First-principles data

compound; symmetry; experiment; method; remark; result
W2O7; I-4; -; DFT (r2SCAN); the magnetic order is undecided; "maximum local magnetic moment 0.57 μ_B; magnetic polarization J 0.09 T; magnetic energy difference ΔE = E_other − EFM (lowest-energy other order) 0.0 meV per magnetic atom"
iron aluminum boride Fe2AlB2; No. 55; "Fe2AlB2 (Cmmm): saturation moment per atom 0.48 μB (2 K, saturation magnetisation); Fe2AlB2 (orthorhombic Fe2AlB2 type, Cmmm): ordered moment 1 μB (powder, for Fe, magnetometry)"; DFT (r2SCAN); -; "maximum local magnetic moment 1.58 μ_B; magnetic polarization J 0.78 T; abs(P(EF)) 71 %; magnetic energy difference ΔE = E_other − EFM (lowest-energy other order) 15 meV per magnetic atom"
nickel titanium oxide NiTi9O15; No. 2; -; DFT (r2SCAN); the magnetic order is undecided; "maximum local magnetic moment 1.52 μ_B; magnetic polarization J 0.00 T; abs(P(EF)) 0.00 %; magnetic energy difference ΔE = E_other − EFM (lowest-energy other order) -2 meV per magnetic atom"
Fe4(SeO3)3(SeO4)3; No. 2; -; r2SCAN+U; -; "maximum local magnetic moment 4.04 μ_B; magnetic polarization J 0.00 T; magnetic energy difference ΔE = E_other − EFM (lowest-energy other order) -21 meV per magnetic atom"
intermetallic CoSn2; No. 140; -; DFT (r2SCAN); -; "maximum local magnetic moment 0.59 μ_B; magnetic polarization J 0.00 T; abs(P(EF)) 0.00 %; magnetic energy difference ΔE = E_other − EFM (lowest-energy other order) -18 meV per magnetic atom"
intermetallic Mo3Co2Cu3; No. 10; -; DFT (r2SCAN); -; "maximum local magnetic moment 1.49 μ_B; magnetic polarization J 0.00 T; abs(P(EF)) 0.00 %"
Mn3SbON3; No. 160; -; SCAN; -; "maximum local magnetic moment 3.80 μ_B; magnetic polarization J 0.00 T; abs(P(EF)) 0.00 %; magnetic energy difference ΔE = E_other − EFM (lowest-energy other order) -273 meV per magnetic atom"
manganese rhodium antimonide MnRhSb; No. 129; MnRhSb (C1_b half-Heusler, F-43m): saturation moment per atom 1.21 μB; DFT (r2SCAN); the magnetic order is undecided; "maximum local magnetic moment 4.12 μ_B; magnetic polarization J 0.00 T; abs(P(EF)) 0.00 %; magnetic energy difference ΔE = E_other − EFM (lowest-energy other order) -1 meV per magnetic atom"
SrLaPrCo2ThO8; No. 8; -; hybrid DFT (HSE06); 4f moments left out; "maximum local magnetic moment 2.51 μ_B; magnetic polarization J 0.00 T; magnetic energy difference ΔE = E_other − EFM (lowest-energy other order) -58 meV per magnetic atom"
Ba4Fe6O12Te; No. 217; -; r2SCAN+U+rVV10; -; "maximum local magnetic moment 3.66 μ_B; magnetic polarization J 0.00 T; magnetic energy difference ΔE = E_other − EFM (lowest-energy other order) -346 meV per magnetic atom"
Ca7Mn8Si17O48; P1; -; r2SCAN+U; the magnetic order is undecided; "maximum local magnetic moment 4.24 μ_B; magnetic polarization J 0.12 T; magnetic energy difference ΔE = E_other − EFM (lowest-energy other order) -10 meV per magnetic atom"
Fe2Cr3O12; C2/c; -; r2SCAN+U+rVV10; -; "maximum local magnetic moment 3.79 μ_B; magnetic polarization J 0.00 T; magnetic energy difference ΔE = E_other − EFM (lowest-energy other order) -14 meV per magnetic atom"
Na7EuBe8GeO4(AsO4)7; No. 5; -; DFT (r2SCAN); the magnetic order is undecided; "maximum local magnetic moment 6.73 μ_B; magnetic polarization J 0.12 T; magnetic energy difference ΔE = E_other − EFM (lowest-energy other order) 0.0 meV per magnetic atom"
intermetallic Co5Ga3; No. 65; -; DFT (r2SCAN); -; "maximum local magnetic moment 2.21 μ_B; magnetic polarization J 0.76 T; abs(P(EF)) 43 %; magnetic energy difference ΔE = E_other − EFM (lowest-energy other order) 39 meV per magnetic atom"
TaS2; P-62c; -; r2SCAN+rVV10; the magnetic order is undecided; "maximum local magnetic moment 0.30 μ_B; magnetic polarization J 0.00 T; abs(P(EF)) 0.00 %; magnetic energy difference ΔE = E_other − EFM (lowest-energy other order) -1 meV per magnetic atom"
yttrium silicide Y3Si; No. 86; -; DFT (r2SCAN); -; "maximum local magnetic moment 0.21 μ_B; magnetic polarization J 0.00 T; abs(P(EF)) 0.00 %; magnetic energy difference ΔE = E_other − EFM (lowest-energy other order) -14 meV per magnetic atom"
yttrium rhodium telluride Y5Rh2Te2; No. 64; -; r2SCAN+rVV10; the magnetic order is undecided; "maximum local magnetic moment 0.07 μ_B; magnetic polarization J 0.05 T; abs(P(EF)) 18 %"
lanthanum titanium oxide La3TiO6; No. 36; -; r2SCAN+U+rVV10; the magnetic order is undecided; "maximum local magnetic moment 0.60 μ_B; magnetic polarization J 0.07 T; magnetic energy difference ΔE = E_other − EFM (lowest-energy other order) 0.0 meV per magnetic atom"
Ti7C4Bi3; No. 71; -; r2SCAN+rVV10; the magnetic order is undecided; "maximum local magnetic moment 0.39 μ_B; magnetic polarization J 0.05 T; abs(P(EF)) 8 %; magnetic energy difference ΔE = E_other − EFM (lowest-energy other order) -4.6 meV per magnetic atom"
Cs2I; P42/mnm; -; DFT (r2SCAN); -; "maximum local magnetic moment 0.03 μ_B; magnetic polarization J 0.03 T; abs(P(EF)) 26 %"
manganese oxide MnO; No. 194; MnO (Fm-3m): ordered moment 4.58 μB (for Mn); r2SCAN+U; -; "maximum local magnetic moment 4.09 μ_B; magnetic polarization J 0.00 T; magnetic energy difference ΔE = E_other − EFM (lowest-energy other order) -89.6 meV per magnetic atom"
magnesium nickel oxide MgNi2O3; No. 71; -; hybrid DFT (HSE06); -; "maximum local magnetic moment 1.68 μ_B; magnetic polarization J 0.00 T; magnetic energy difference ΔE = E_other − EFM (lowest-energy other order) -77 meV per magnetic atom"
scandium ruthenium bromide Sc3RuBr4; No. 87; -; r2SCAN+rVV10; the magnetic order is undecided; "maximum local magnetic moment 0.08 μ_B; magnetic polarization J 0.01 T; abs(P(EF)) 13 %"
TiTe; P63/mmc; -; DFT (r2SCAN); the magnetic order is undecided; "maximum local magnetic moment 1.33 μ_B; magnetic polarization J 0.00 T; abs(P(EF)) 0.00 %"